Computed values

Cs<sub>2</sub>Rb<sub>2</sub>AgAuP<sub>2</sub> (space group #5), applied [010]–[100] shear of +3.6%
functional: PET-OMat-S+D3(BJ) (machine-learned potential)
E<sub>strain</sub>: 0.559 meV/atom
tangential stress: 0.184 GPa

L12 ScPd<sub>3</sub> (space group #221)
functional: DFT-PBEsol
atomic volume: 15.3 Å3/atom
experiment: volume = 15.50 Å³/atom (diffraction)